Computed values

DD-RSH-CAM+SOC predicts that monoclinic ordered CdSe0.875Te0.125 (Pm) has a theoretical widest gap near the Fermi level of 1.388 eV and a theoretical gap between filled and empty levels of 1.388 eV.
HSE06+D3(BJ) predicts that neutral zirconium on the hafnium site (Zr(Hf)) in trigonal HfZrSSe3 (P-3m1) (48-atom cell) has a theoretical widest gap near the Fermi level of 0.965 eV and a theoretical gap between filled and empty levels of 0.965 eV.
r2SCAN0 predicts that a neutral zirconium interstitial (Zr(i)) in orthorhombic ZrSi2C3 (Pmm2) (24-atom cell) has a theoretical widest gap near the Fermi level of 0.863 eV and a theoretical gap between filled and empty levels of 0.863 eV.
PBE0-1/3 predicts that oxygen-site selenium (Se(O)) (site 1 of 5) in orthorhombic BaMgTe2O7 (Ama2) (1 in 28) has a theoretical widest gap near the Fermi level of 4.543 eV and a theoretical gap between filled and empty levels of 4.543 eV.
r2SCAN+D3(BJ) gives tetragonal CsRbOsO4 (cesium rubidium osmium oxide) (I-4) a theoretical widest gap near the Fermi level of 1.770 eV and a theoretical gap between filled and empty levels of 1.770 eV.
r2SCAN gives tetragonal zircon BiVO4 (I41/amd) a theoretical widest gap near the Fermi level of 2.865 eV and a theoretical gap between filled and empty levels of 2.865 eV.
ωB97X gives Cr substituting for Rh in NaRhSe2 (R-3m) (1 in 7) a theoretical widest gap near the Fermi level of 5.762 eV, a theoretical gap between filled and empty levels of 5.762 eV, a net spin moment of the cell of 3 μB and a largest spin moment on one atom of 3.061 μB.
HSE06+D3(BJ) predicts that neutral sulfur on the chlorine site (S(Cl)) in monoclinic AlSCl (P21/m) (48-atom cell) has a theoretical widest gap near the Fermi level of 2.085 eV, a theoretical gap between filled and empty levels of 1.975 eV, a net spin moment of the cell of 1 μB and a largest spin moment on one atom of 0.557 μB.
r2SCANh+SOC gives titanium-site hafnium (Hf(Ti)) (site 5 of 5) in rhombohedral Ti5Pt5Ge3Si2 (R3m) (20% Hf) (remark: doubtful: the step to a band edge, which was taken from another method's bands, may not hold here) a theoretical widest gap near the Fermi level of 1.491 eV and a theoretical gap between filled and empty levels of 1.491 eV.
Measurements on TeO3 (R-3c) find a band gap of 3.25 eV (VF3-type rhombohedral (phase I, beta-TeO3), powder). mBJ gives β-tellurium trioxide a theoretical widest gap near the Fermi level of 2.672 eV and a theoretical gap between filled and empty levels of 2.672 eV.
r2SCAN+D3(BJ)-ATM gives monoclinic lutetium tantalate (LuTaO4) (P2/c) a theoretical widest gap near the Fermi level of 4.606 eV and a theoretical gap between filled and empty levels of 4.606 eV.
As measured, undoped TlBr (cubic, Pm-3m) has a band gap of 2.68 eV (298 K). HSE06 predicts that thallium-site lead (Pb(Tl)) in hexagonal thallium bromide (TlBr) (P63/mmc) (1 in 18) has a theoretical widest gap near the Fermi level of 2.429 eV and a theoretical gap between filled and empty levels of 0.000 eV.
HSE06 gives Pb4SeTe3 (Pm) a theoretical widest gap near the Fermi level of 0.684 eV and a theoretical gap between filled and empty levels of 0.684 eV.
HSE12s gives Nb substituting for V in GaVO4 (Cmcm) (1 in 6) a theoretical widest gap near the Fermi level of 5.387 eV and a theoretical gap between filled and empty levels of 5.387 eV.
PBEsol predicts that Bi substituting for S in Na2HSI (P-1) (1 in 6) (remark: doubtful: it relaxed to a cell whose proportions differ from the given one's by over 8%) has a theoretical widest gap near the Fermi level of 1.098 eV and a theoretical gap between filled and empty levels of 0.000 eV.
WC predicts that oxygen-site selenium (Se(O)) (site 1 of 2) in rhombohedral MgY2HfO6 (magnesium yttrium hafnium oxide) (R3) (1 in 24) has a theoretical widest gap near the Fermi level of 3.772 eV and a theoretical gap between filled and empty levels of 3.772 eV.